{"formula": "CdHgS2", "sg": "P-4m2", "xc": "DFT-PBEsol", "remark": "without LO-TO splitting", "highest Γ-point phonon frequency [cm-1]": 278}
{"formula": "antiperovskite La3AlN", "sg": "Pm-3m", "case": "at 1 gigapascals", "xc": "DFT-PBE", "remark": "without LO-TO splitting", "highest Γ-point phonon frequency [cm-1]": 314}
{"formula": "Cs2ZrI6", "sg": "Fm-3m", "xc": "DFT-PBEsol", "remark": "without LO-TO splitting", "highest Γ-point phonon frequency [cm-1]": 180}
{"formula": "SiGe2C", "sg": "P-4m2", "case": "uniaxially strained by +0.5% along [100]", "xc": "DFT-PBE", "remark": "without LO-TO splitting", "highest Γ-point phonon frequency [cm-1]": 551}
{"formula": "4H-SiC", "xc": "RPBE+D3", "remark": "without LO-TO splitting", "highest Γ-point phonon frequency [cm-1]": 905, "experimental value": "SiC (3C (zinc blende), F-43m): highest zone-centre phonon = 797.5 cm⁻¹ (292 K, FTIR reflectance)"}
{"formula": "TiW2Se6", "sg": "R-3", "xc": "DFT (LDA)", "remark": "without LO-TO splitting", "highest Γ-point phonon frequency [cm-1]": 332}
{"formula": "ordered HgS0.8Te0.2", "sg": "I-4m2", "xc": "Stillinger-Weber (force field)", "remark": "without LO-TO splitting", "highest Γ-point phonon frequency [cm-1]": 345}
{"formula": "Mg2Cl3Br", "sg": "P3m1", "xc": "DFT (LDA)", "remark": "without LO-TO splitting", "highest Γ-point phonon frequency [cm-1]": 397}
{"formula": "rock-salt LaP", "sg": "Fm-3m", "xc": "PBE+D3(BJ)", "remark": "without LO-TO splitting", "highest Γ-point phonon frequency [cm-1]": 182}
{"formula": "TiWIr3Ni3", "sg": "Pmm2", "xc": "PET-OMat-S (machine-learned potential)", "remark": "without LO-TO splitting", "highest Γ-point phonon frequency [cm-1]": 242}
{"formula": "Fe3Co2Pt", "sg": "P-3m1", "xc": "EAM (force field)", "remark": "without LO-TO splitting", "highest Γ-point phonon frequency [cm-1]": 294}
{"formula": "antifluorite Rb2Se", "sg": "Fm-3m", "xc": "PET-MAD-S 1.6 (machine-learned potential)", "remark": "without LO-TO splitting", "highest Γ-point phonon frequency [cm-1]": 100}
{"formula": "LiSb2", "sg": "Pa-3", "xc": "DFT-PBE", "remark": "without LO-TO splitting", "highest Γ-point phonon frequency [cm-1]": 392}
{"formula": "cubic Ag2O", "sg": "Pn-3m", "xc": "DFT-PBEsol", "remark": "without LO-TO splitting", "highest Γ-point phonon frequency [cm-1]": 566, "experimental value": "highest zone-centre phonon = 540 cm⁻¹ (powder, 300 K, far-infrared absorption)"}
{"formula": "SrCuGaP2", "sg": "I-4m2", "xc": "WC", "remark": "without LO-TO splitting", "highest Γ-point phonon frequency [cm-1]": 305}
{"formula": "BaAlSi", "sg": "P-6m2", "xc": "PET-OMAD-S (machine-learned potential)", "remark": "without LO-TO splitting", "highest Γ-point phonon frequency [cm-1]": 404}